Formula  Symmetry  Case  Theory  Remark  Calculated energy band gap [eV]  measured
cubic perovskite barium titanate  -  -  HSE  -  3.13  band gap = 3.41 eV (thermal gap from high-temperature equilibrium conductivity (above 600 C), conductivity minimum vs PO2)
monoclinic Cu₂InGaO₄ (copper indium gallium oxide)  P2/m  -  HSE06+D3(BJ)  -  2.00  -
scheelite-type NaO₄I  I4₁/a  at 12 gigapascals  GGA-PBE  -  1.68  -
monoclinic NbMo₃N₄ (niobium molybdenum nitride)  P2/m  -1% strain applied along the [001] axis  GGA-PBEsol  -  0.00  -
K2TaBiO6  Fm-3m  on the lattice of K2TaNbO6  HSE06@PBE  -  3.18  -
SrMg2As2  P-3m1  -  GGA-PBEsol  -  1.29  -
rhombohedral K₄ZnBiAs (potassium zinc bismuth arsenide)  R3m  (101̄0) plane strained biaxially by -0.5%  optB88-vdW  -  0.45  -
Cs2TiCl6  Fm-3m  at 1.5 GPa  TASK  -  2.91  Cs2TiCl6 (Fm-3m): optical gap = 2.54 eV (film, optical absorption onset)
InGaPAs  P3m1  +2.25% uniaxial strain along [0001]  SCAN  -  0.49  -
sylvite (potassium chloride)  -  -  GW (G₀W₀@LDA)  -  8.12  band gap = 8.4 eV (rocksalt)
orthorhombic Cd₃F₂Br₂Cl₂  Fmmm  +2% strain applied along the [010] axis  HSE06@PBE  -  3.47  -
rhombohedral LiAlPI  R3m  -  GGA-PBEsol  -  0.00  -
MgZnO2  P3m1  on the lattice of CdZnO2  B3LYP  -  3.17  Mg0.5Zn0.5O (alloy): band gap = 4.5 eV (film)
TlAl2CAs  P4mm  +2% biaxial strain in the (001) plane  revTPSS  doubtful: so small a gap may close between the k-points  0.08  -
rock-salt lanthanum monotelluride  -  (110) plane strained biaxially by -0.75%  WC  -  0.00  unstrained LaTe (NaCl type, Fm-3m): band gap = 0 eV (a metal, no gap)
SbTaP2Cl2  P-6m2  -  vdW-DF-cx  -  0.00  -
rhombohedral CdZnSn₂O₆ (cadmium zinc tin oxide)  R3  R3-type order, 50% pairs of dissimilar atoms  GGA-PBEsol  -  0.35  -
tetragonal Sr₂ZrHfO₆ (strontium zirconium hafnium oxide)  P4/mcc  -  HSE06@PBE  -  5.62  -
tetragonal Cu₂Cd₂N (copper cadmium nitride)  P4/mmm  at 1.5 gigapascals  AM05  -  0.00  -
CdSnO2  P4mm  on the lattice of MgSnO2  HSE06@PBE  -  1.02  -
monoclinic zinc tungstate  P2/c  [100], [010] shear strain component = +3%  HSE06@PBE  -  4.67  -
Ge2Bi2STe4  Cm  -  GGA-PBE  -  0.25  -
γ-GaSe  R3m  -  LDA  -  0.75  band gap = 2.1 eV (Photoluminescence)
CsAu3Se2  P-3m1  -  GW (G₀W₀@PBE)  -  2.04  -